How well do first-principles methods describe antiperovskite Co3SnC?

### Lattice constant a
| source | value | notes |
|---|---|---|
| r2SCAN | 3.825 Å | calculated |
| PBE | 3.841 Å | calculated |
| PBEsol | 3.791 Å | calculated |
| lab | 3.805 Å | - |